Q: What does DFT (PBEsol) give for Hf3CN2 in #12 (-2% biaxial strain in the (001) plane)?
A: The atomic volume is 11.3 A^3/atom.

Q: What does DFT (PBE) give for MgZn3S2Se2 in #6 (+3.6% shear strain between [001] and [100])?
A: The avg. NN distance rNN is 2.412 Å, the shortest Mg nearest-neighbour distance is 2.440 Å and the distance from magnesium to the furthest atom in its first coordination sphere is 2.538 Å.

Task: estimate the SCAN result for HfNb2N3 in P2/m.
Answer: electronic density of states near the Fermi level (within about 0.4 eV) 0.395 states/eV per atom

Task: estimate the DFT (PBE) result for the Pt-Pd-Ni compound PtPdNi2 in #139.
Answer: unscreened plasma frequency along c 5.693 eV, direction-averaged ρλ 5.975 10⁻¹⁶ Ω m², ρλ figure of merit for basal-plane transport 5.645 10⁻¹⁶ Ω m² and (ρλ)_c 6.763 10⁻¹⁶ Ω m²

Task: estimate the DFT (PBE) result for the Lu-Pd-Ga compound Lu2PdGa8 in #123.
Answer: electronic density of states near the Fermi level (within about 0.4 eV) 0.343 states/eV per atom

Q: What does DFT-LDA give for GeZrCSn in #156?
A: The atomic volume is 19.7 A^3/atom.

Q: What does DFT (PBE) give for AgNiAsCl in R3m?
A: The lattice constant a is 3.422 Å, the lattice constant c is 22.09 Å, the ρ_calc is 6.157 g/cm^3 and the avg. NN distance rNN is 2.456 Å.

Task: estimate the DFT (PBE) result for LuTaO4 in P-4m2.
Answer: orientationally averaged effective hole mass (harmonic average) 1.397 m₀

Q: What does DFT (PBEsol) give for a sheet of SbOBr (antimonyl bromide)?
A: The ionization potential is 6.38 eV.

Task: estimate the PET-OMat-S (machine-learned potential) result for ordered In0.5Al0.5Sb in #160.
Answer: atomic volume 33.2 A^3/atom

As measured, MnS (alabandite, Fm-3m) has a bulk modulus of 72 GPa (powder, isothermal, static compression).
Task: estimate the DFT (PBE) result for MnS (manganese monosulfide) in #166.
Answer: B0 78 GPa

Q: What does MACE-MPA-0 (machine-learned potential) give for Li4Hg2SiGeO8 in #6?
A: The modulus of rigidity (Hill average) is 34.83 GPa and the Young's modulus (Voigt–Reuss–Hill average) is 90.00 GPa.

Task: estimate the MACE-MPA-0 (machine-learned potential) result for CoPtAl2 in Imm2.
Answer: lowest zone-center optical phonon frequency (negative if imaginary) 76.17 1/cm

Q: What does DFT-LDA give for cadmium scandium tin oxide (CdSc2SnO6) in #187 (at 6 GPa)?
A: The atomic volume is 12.2 A^3/atom.

Q: What does DFT (PBE) give for lanthanum cobalt tin oxide (La2CoSnO6) in #225?
A: The ρ_calc is 7.010 g/cm^3, the avg. NN distance rNN is 2.172 Å, the lattice constant a is 8.054 Å and the mean distance d_avg of the 6 nearest atoms from the Sn site is 2.027 Å.

Q: What does RPBE give for hafnium niobium nitride (Hf3NbN4) in #166 (-3% biaxial strain in the (0001) plane)?
A: The E_strained − E_unstrained is 28.79 meV per atom and the average in-plane stress (tensile positive) is -13.50 GPa.

As measured, AlAs (F-43m) has a band gap of 2.16 eV.
Task: estimate the HSE06 hybrid DFT result for AlAs (aluminium arsenide).
Answer: calculated band gap 2.28 eV

Task: estimate the DFT-LDA result for ZrSi5N8 in R-3m.
Answer: orientationally averaged effective hole mass (harmonic average) 0.630 m₀

Q: What does HSE06 hybrid DFT give for a sheet of Ge3S2Se4 (remark: doubtful)?
A: The conduction band minimum below the vacuum level is 5.39 eV.

Q: What does DFT (PBEsol) give for platinum palladium nickel germanide (PtPdNi2Ge4) in #6 (-3.6% uniaxial strain along [010])?
A: The atomic volume is 14.6 A^3/atom.

As measured, AgNaO (I-4m2) has a volume of 17.37 Å³/atom (diffraction).
Q: What does SevenNet-0 (machine-learned potential) give for silver sodium oxide (AgNaO) in #123?
A: The atomic volume is 16.3 A^3/atom.

Task: estimate the DFT (PBE) result for CsTlCl3 in Fm-3m (-2% biaxial strain in the (001) plane).
Answer: electron effective mass m* 0.27 m₀

Q: What does PET-MAD-S 1.6 (machine-learned potential) give for scandium indium nitride (Sc2InN3) in #71?
A: The lowest zone-center optical phonon frequency (negative if imaginary) is 149.0 1/cm.

In the lab, unstrained MgSiO3 (enstatite, Pbca) shows a band gap of 8.8 eV (300 K, normal-incidence specular reflectance).
Task: estimate the DFT (PBEsol) result for clinoenstatite (magnesium metasilicate) (+3.6% uniaxial strain along [100]).
Answer: calculated band gap 4.49 eV

Experimentally, H2O (I41/amd) has a volume of 6.20 Å³/atom (diffraction).
Task: estimate the MACE-MPA-0+D3(BJ) (machine-learned potential) result for ice VIII (dihydrogen monoxide).
Answer: atomic volume 6.7 A^3/atom

Q: What does vdW-DF give for a sheet of Ga2Ge2S5?
A: The E_vac − EF is 5.49 eV.

Q: What does DFT (PBE) give for wurtzite carborundum (-1% uniaxial strain along [0001])?
A: The E_strained − E_unstrained is 1.767 meV per atom and the uniaxial stress (tension positive) is -5.332 GPa.

Q: What does MACE-MPA-0 (machine-learned potential) give for ordered Mg0.5Zn0.5O in #160?
A: The atomic volume is 12.3 A^3/atom.

Q: What does DFT (PBEsol) give for Pt2TlZn in P4/mmm?
A: The heat of formation is -0.20 eV per atom.

Q: What does DFT (PBEsol) give for Ag3AsSe3 in #161 (+0.75% biaxial strain in the (0001) plane)?
A: The out-of-plane strain ε⊥ for the (0001) orientation is -1.172 %.

Q: What does DFT (PBEsol) give for tantalum niobium nitride (TaNb2N3) in #38?
A: The lattice constant a is 2.862 Å, the lattice parameter b is 2.931 Å, the lattice constant c is 15.23 Å, the ρ_calc is 10.62 g/cm^3 and the avg. NN distance rNN is 2.210 Å.

Q: What does PET-OMat-S (machine-learned potential) give for Mg2SnSiN4 in #82 (-1.5% biaxial strain in the (100) plane)?
A: The E_strained − E_unstrained is 3.998 meV per atom and the average in-plane stress (tensile positive) is -3.398 GPa.